1. NbCo6Cu5 (space group Cmmm): PBEsol atomic volume 11.3 Å³/atom
2. In6GaAs6Sb (space group R3m), (0001) biaxial strain, ε = +1.2%: PBEsol atomic volume 28.8 Å³/atom
3. Pt3Al4 (space group R-3m): MS2 (remark: doubtful: it includes the strain energy of another functional's geometry) formation energy -0.95 eV/atom
4. Ta3In2S6 (space group R32): sX-LDA DOS within ~0.4 eV of EF 0.236 states/eV per atom
5. LaHfNO2 (space group I212121), P = 2.5 GPa: r²SCAN calculated direct band gap 3.128 eV; vs experiment: LaHfNO2 (Pnma) at ambient pressure: band gap = 3.35 eV
6. Rn (space group P63/mmc): vdW-DF3-opt2 C13 1.90 GPa, C33 9.14 GPa, C44 2.08 GPa, Poisson's ratio νH in the Hill approximation 0.263
7. C26H26S2 (space group P-1): HSE06+D3(BJ) (remark: doubtful: the cell isn't fully relaxed) electron effective mass 3.23 m₀
8. CuCdF5 (space group C2/m): PBEsol crystal density 4.863 g/cm³, mean nearest-neighbour distance 1.923 Å, cell parameter a 9.796 Å, length of lattice vector b 3.783 Å, c-axis lattice parameter 6.323 Å, angle between the a and c axes of the conventional cell 127.8 °